First-principles data

Mg8Cd8O15S in P1 by r²SCANh => calculated band gap 2.63 eV
orthorhombic Al₂NiDy in Cmcm, No. 63 by DFT-r2SCAN (remark: 4f levels left out) => calculated band gap 0.00 eV
Ag2MgGeSe4 in I-4 by DFT-HSE06 => calculated band gap 1.60 eV
orthorhombic AgPdY in Pnma, No. 62 by DFT-r2SCAN => calculated band gap 0.00 eV
α-BaZn2As2 in Pnma by HSE06 with spin-orbit coupling => calculated band gap 0.70 eV [expt.: BaZn2As2 (tetragonal ThCr2Si2-type (beta), I4/mmm): band gap = 0.23 eV (ceramic, four-probe dc conductivity)]
rhombohedral TiP₂Se₆ in R3, No. 146 by r²SCAN+rVV10 => calculated band gap 1.32 eV
rhombohedral Ga₂ZnO₄ in R-3, No. 148 by evGW0 => calculated band gap 5.23 eV
tetragonal Cd₂HgMgTe₄ in I-42m, No. 121 by DD-r²SCANH with spin-orbit coupling => calculated band gap 1.61 eV